* Ta2Co6B (Fm-3m, No. 225), (111) surface, 16.9-Å-thick slab: SOGGA magnetic moment 0.1 μ_B/atom
* CoO8Cl2 (R-3, No. 148), atomically thin sheet, 1 layer thick: r²SCAN magnetic moment 0.3 μ_B/atom
* KMnCl3 (P4/mbm), (100) surface, 10.3 Å film: HSE06 (remark: not the ground state) magnetic moment 1.0 μ_B/atom
* Fe2Mo (P6_3/mmc, No. 194), (10-10) surface, 12.0-Å-thick slab: r²SCAN (remark: doubtful) magnetic moment 1.8 μ_B/atom
* Fe (P6/mmm), (10-10) surface, 7.8 Å film: r²SCAN (remark: doubtful) magnetic moment 2.9 μ_B/atom
* Mn2Pt10AsP (I4/mmm): BEEF-vdW magnetic moment 0.6 μ_B/atom
* Fe3Co2Ga (C2/m, No. 12): LDA magnetic moment 1.7 μ_B/atom
* ordered Mn2CoSi0.5Ge0.5 (P-4m2, No. 115): r²SCAN (remark: doubtful) magnetic moment 0.8 μ_B/atom
* Pd2NiAu (P4/mmm, No. 123): HSE06 magnetic moment 0.4 μ_B/atom
* Ni3Fe (P6_3/mmc, No. 194), (0001) surface, 8.0-Å-thick slab: PBEsol magnetic moment 1.2 μ_B/atom
* Co8Si (I4/mmm): PBEsol magnetic moment 1.2 μ_B/atom
* Rb2P2MnS6 (P2_1/c, No. 14), (010) surface, 18.3-Å-thick slab: PBEsol magnetic moment 0.5 μ_B/atom
* Mn2CrCGe (I4/mcm, No. 140), (100) surface, 10.4-Å-thick slab: HSE03 magnetic moment 1.7 μ_B/atom
* Mo2VO6 (P42/mnm), (001) surface, 8.3 Å film: BEEF-vdW (remark: doubtful: the cell's symmetry or starting geometry may have kept it from a lower structure) magnetic moment 0.2 μ_B/atom
* europium hydride bromide (P4/nmm, No. 129): HSE06 magnetic moment 2.3 μ_B/atom
* perovskite InCrO3: HISS (remark: not the ground state) magnetic moment 0.6 μ_B/atom
* Fe2Ir (C2/m, No. 12), (001) surface, 17.5-Å-thick slab: r2SCAN+rVV10 magnetic moment 2.2 μ_B/atom
* Cs2SrMnBr6 (P-3m1, No. 164), (10-10) surface, 13.3-Å-thick slab: r2SCAN+rVV10 magnetic moment 0.5 μ_B/atom
* CaCu5-type YCo5: r²SCAN magnetic moment 1.3 μ_B/atom; vs measured: saturation moment per atom 1.402 μB (CaCu5 type hexagonal, single crystal, 4 K, SQUID magnetometry)
* CrPd4Au4 (I4/mmm, No. 139), (100) surface, 8.4-Å-thick slab: r²SCAN (remark: not the ground state) magnetic moment 0.4 μ_B/atom
* La2Ni2O5 (C2/c, No. 15): HISS magnetic moment 0.2 μ_B/atom
* CoCu6Al (R-3m, No. 166), (11-20) surface, 4.0-Å-thick slab: r²SCAN magnetic moment 0.2 μ_B/atom
* NdAlH6 (R-3m, No. 166), (11-20) surface, 6.3-Å-thick slab: v2-sregTM magnetic moment 0.4 μ_B/atom
* NpS (Fm-3m): r²SCAN magnetic moment 2.0 μ_B/atom
* Ti4Fe4CoIr3In4 (P-43m): PBEsol magnetic moment 0.0 μ_B/atom
* cubic caesium silver iron chloride: PBEsol (remark: not the ground state) magnetic moment 0.5 μ_B/atom
* CoCrP2 (Pmc2_1, No. 26), (110) surface, 8.2-Å-thick slab: PBEsol magnetic moment 0.3 μ_B/atom
* Hf5Co4Pd (P4/mmm, No. 123): vdW-DF2 magnetic moment 0.3 μ_B/atom
* FeCo4Al5 (P4/mmm, No. 123): OFR2 magnetic moment 0.0 μ_B/atom
* VMnAl2 (F-43m, No. 216), (110) surface, 12.4-Å-thick slab: LDA (remark: doubtful) magnetic moment 0.1 μ_B/atom
* CoFCl (P2_1/m, No. 11), atomically thin sheet, 1 layer thick: r2SCAN+rVV10 magnetic moment 1.0 μ_B/atom
* Rh3Ni (Pmmm, No. 47), (110) surface, 6.5-Å-thick slab: HSE06 magnetic moment 1.2 μ_B/atom